Simulation summary

Formula, Space group, Case, Functional, Volume [Å³/atom], observed
HgMg₃O₄, No. 166, -, PBEsol, 11, -
NiAs-type AlAs, No. 194, (0001) in-plane biaxial strain of -2.4%, PBEsol, 18, unstrained AlAs (F-43m): volume = 22.67 Å³/atom (diffraction)
Ga₂CuCo, No. 119, -, LDA, 12, -
RhRbS₂, No. 166, -, LDA, 20, -
Al₂CuLiTe₄, No. 82, -, LDA, 27, -
Al₄PtRu₃, No. 47, -, r2SCAN, 13, -
Al₅In₂P₃As₄, No. 160, uniaxially strained by -1.5% along [0001], GFN1-xTB (tight binding), 23, -
MgCu₂GeSSe₃, No. 8, 2 GPa, OFR2, 21, -